{"formula": "Cd2MgSeTe2", "sg": "C2", "xc": "HSE", "theoretical widest gap in the density of states around EF [eV]": 1.262, "theoretical energy separation between the highest filled and lowest empty states [eV]": 1.262}
{"formula": "ScYN2", "sg": "R3m", "xc": "r²SCAN", "theoretical widest gap in the density of states around EF [eV]": 0.367, "theoretical energy separation between the highest filled and lowest empty states [eV]": 0.367}
{"formula": "Na3TeF", "sg": "Pm-3m", "case": "I substituting for Te, 1 in 8", "xc": "WC", "theoretical widest gap in the density of states around EF [eV]": 1.998, "theoretical energy separation between the highest filled and lowest empty states [eV]": 0.000}
{"formula": "MgCd2Zn3Se6", "sg": "P3m1", "case": "neutral Se vacancy (site 2 of 6), 36-atom cell", "xc": "r²SCAN", "theoretical widest gap in the density of states around EF [eV]": 1.597, "theoretical energy separation between the highest filled and lowest empty states [eV]": 1.597}
{"formula": "AgLaSrSTe2", "sg": "Cmcm", "case": "bismuth-on-tellurium substitution (Bi_{Te}), substitution level 1/12", "xc": "HSE", "remark": "doubtful", "theoretical widest gap in the density of states around EF [eV]": 0.466, "cell spin magnetic moment [μ_B]": 1, "highest spin magnetic moment among all atomic sites [μ_B]": 0.273}
{"formula": "beta-CuCNS", "sg": "R3m", "case": "niobium-on-copper substitution (Nb_{Cu}), substitution level 1/8", "xc": "GW (G0W0 from PBE)", "theoretical widest gap in the density of states around EF [eV]": 1.355, "theoretical energy separation between the highest filled and lowest empty states [eV]": 1.209, "experiment": "CuCNS (β, R3m): optical gap = 3.6 eV (p-type, absorption edge at 345 nm, diffuse reflectance)"}
{"formula": "ordered Mg0.25Cd0.75Te", "sg": "I-42m", "case": "zinc-on-cadmium substitution (Zn_{Cd}) (site 1 of 2), substitution level 1/12", "xc": "PBE0", "theoretical widest gap in the density of states around EF [eV]": 2.548, "theoretical energy separation between the highest filled and lowest empty states [eV]": 2.548}
{"formula": "InYO3", "sg": "Pnma", "xc": "HSE03", "theoretical widest gap in the density of states around EF [eV]": 4.055, "theoretical energy separation between the highest filled and lowest empty states [eV]": 4.055, "experiment": "InYO3 (P63cm): band gap = 3.8 eV (powder, diffuse reflectance edge)"}